Simulation summary

r2SCAN meta-GGA predicts that Ga-site Fe (site 6 of 7) in rhombohedral ordered Ga0.875Al0.125P0.25As0.75 (R3m) (1 in 21) has a unit-cell parameter a of 3.968 Å, a c-axis lattice parameter of 77.81 Å, an average of the 4 shortest interatomic distances from the doping site of 2.420 Å and an atomic volume change ΔΩ/Ω0 of -0.047 %.

r2SCAN meta-GGA predicts that Ni-site Pt (site 1 of 3) in rhombohedral MnFe3Ni3 (R3m) (8.33% Pt) has a unit-cell parameter a of 2.566 Å, a c-axis lattice parameter of 43.76 Å, an average of the 12 shortest interatomic distances from the doping site of 2.563 Å and an atomic volume change ΔΩ/Ω0 of 1.759 %.

DFT (PBEsol) predicts that Li-site Ti (site 2 of 2) in hexagonal lithium peroxide (1 in 16) has a unit-cell parameter a of 3.062 Å, a c-axis lattice parameter of 8.153 Å, an average of the 6 shortest interatomic distances from the doping site of 1.964 Å and an atomic volume change ΔΩ/Ω0 of 3.537 %.

r2SCAN meta-GGA predicts that rhombohedral CuHfNS (R-3m) has a unit-cell parameter a of 3.634 Å and a c-axis lattice parameter of 29.39 Å.

r2SCAN meta-GGA predicts that tetragonal SrMg6Ga2 (P4/mmm) has a unit-cell parameter a of 4.546 Å and a c-axis lattice parameter of 10.22 Å.

r2SCAN meta-GGA predicts that tetragonal Ta6VFe (I4/mmm) has a unit-cell parameter a of 4.493 Å and a c-axis lattice parameter of 13.01 Å.

In the lab, Ag2ZnSiO4 (Pc) shows a = 5.42 Å (powder X-ray diffraction, on the paper's own axes). r2SCAN meta-GGA gives monoclinic Ag2ZnSiO4 (Pc) a unit-cell parameter a of 5.484 Å, a lattice parameter b of 5.448 Å and a c-axis lattice parameter of 8.792 Å.

r2SCAN+D3(BJ) gives Cr substituting for Se (site 1 of 2) in gamma-GaSe (R3m) (1 in 14) a unit-cell parameter a of 3.738 Å, a c-axis lattice parameter of 23.15 Å, an average of the 3 shortest interatomic distances from the doping site of 2.685 Å and an atomic volume change ΔΩ/Ω0 of -4.811 %.

r2SCAN meta-GGA gives Co-site Fe in hexagonal PdCoGe (P-62m) (1 in 9) (remark: not the ground state; doubtful: the cells may differ in a second way, such as a distortion that only some of them made, so their differences needn't come from the stated change) a unit-cell parameter a of 6.854 Å, a c-axis lattice parameter of 3.058 Å, an average of the 13 shortest interatomic distances from the doping site of 2.795 Å and an atomic volume change ΔΩ/Ω0 of 1.145 %.

As measured, Rh (Fm-3m) has a = 3.803 Å (fcc). r2SCAN meta-GGA predicts that fcc rhodium has a unit-cell parameter a of 3.805 Å.

r2SCAN meta-GGA predicts that tetragonal SrScSb (P4/nmm) has a unit-cell parameter a of 4.572 Å, a c-axis lattice parameter of 8.650 Å, a ρ of 4.671 g cm⁻³, an average nearest-neighbor distance of 3.165 Å and a minimum interatomic distance of 3.065 Å.

DFT (PBEsol) gives Ni-site Co in tetragonal GdNi2O4 (I41/a) (1 in 8) a unit-cell parameter a of 5.573 Å, a c-axis lattice parameter of 9.522 Å, an average of the 4 shortest interatomic distances from the doping site of 1.833 Å and an atomic volume change ΔΩ/Ω0 of 0.095 %.